First-principles data

With r2SCAN meta-GGA, we obtain for Sn2Pb2GeSTe4 (space group Imm2) (-0.5% biaxial strain in the (001) plane) a volume per atom of 31.4 A^3/atom. Calculations on Sr2Ag2PSb (space group P-6m2) (+3% equibiaxial strain in (10-10)) with HSE12s+SOC yield a volume per atom of 27.3 A^3/atom. Calculations on Sr4Ca4Mg3Ag (space group P1) (at 4 GPa) with PET-OMAD-S (machine-learned potential) (remark: doubtful: the cells may differ in a second way, such as a distortion that only some of them made, so their differences needn't come from the stated change) yield a volume per atom of 31.1 A^3/atom. Calculations on Cu4Cd2SnSiS2Se6 (space group Cm) with SevenNet-l3i5 (machine-learned potential) yield a volume per atom of 23.3 A^3/atom. Calculations on YCoZn4 (space group F-43m) (at 10 GPa) with rSCAN yield a volume per atom of 14.1 A^3/atom. Calculations on Ta8Ru (space group I4/mmm) (+1.5% equibiaxial strain in (100)) with r2SCAN meta-GGA yield a volume per atom of 17.7 A^3/atom. Calculations on CoSn2 (cobalt distannide) (space group I4/mcm) (+1.6% equibiaxial strain in (100)) with SevenNet-l3i5 (machine-learned potential) yield a volume per atom of 18.8 A^3/atom. Measurements on unstrained CoSn2 (I4/mcm) find a volume of 18.42 Å³/atom (diffraction). With HSE06 hybrid DFT, we obtain for Sc4BiSe3 (space group Pmmm) (+2.4% uniaxial strain along [010]) a volume per atom of 22.3 A^3/atom. Calculations on Sn6GeSi5 (space group P3m1) with DFT (PBEsol) yield a volume per atom of 27.0 A^3/atom. With PET-OMat-S (machine-learned potential), we obtain for Bi2RuTiO6 (space group C2/m) (at 12 GPa) a volume per atom of 11.9 A^3/atom. With r2SCAN meta-GGA, we obtain for Pt3CuSn6 (space group R-3m) a volume per atom of 21.5 A^3/atom. Calculations on NaAgBaMnV2O8 (space group P3m1) with PET-OMat-S (machine-learned potential) yield a volume per atom of 14.7 A^3/atom.